tetragonal TlPO₄ [I4̄] by SG4 => volume per atom 17.8 Å³ per atom [experiment: TlPO4 (Cmcm): volume 12.73 Å³/atom (diffraction)]
cubic Sr₃ZnN [Pm3̄m] by r2SCAN => volume per atom 28.7 Å³ per atom
orthorhombic Nb₅Al [Cmmm] by r2SCAN+D3(BJ)-ATM => volume per atom 17.5 Å³ per atom
hexagonal PtPd [P6₃/mmc] by LDA => volume per atom 14.4 Å³ per atom
tetragonal B₂PAs [P4̄m2], at 8 GPa by GFN1-xTB (tight binding) => volume per atom 12.0 Å³ per atom
monoclinic Ga₇Sn₃ [C2/m] by PET-OMat-S (machine-learned potential) (remark: doubtful: it relaxed to a cell whose proportions differ from the given one's by over 8%) => volume per atom 22.2 Å³ per atom
fluorite-type CoSi₂ by PBEsol => volume per atom 12.5 Å³ per atom [experiment: volume 12.87 Å³/atom (diffraction)]
cubic CTe [P2₁3] by rVV10 => volume per atom 21.1 Å³ per atom
monoclinic TiMoGeSi₃ [C2] by PET-OMat-S (machine-learned potential) => volume per atom 14.3 Å³ per atom
orthorhombic SrIr₂B₂ [Fddd] by r2SCAN => volume per atom 15.3 Å³ per atom [experiment: volume 15.19 Å³/atom (diffraction)]
dreyerite (BiVO₄) by LDA => volume per atom 13.7 Å³ per atom [experiment: volume 14.63 Å³/atom (diffraction)]
tetragonal Rb₂HfBrI₅ [I4mm] by PBEsol => volume per atom 40.3 Å³ per atom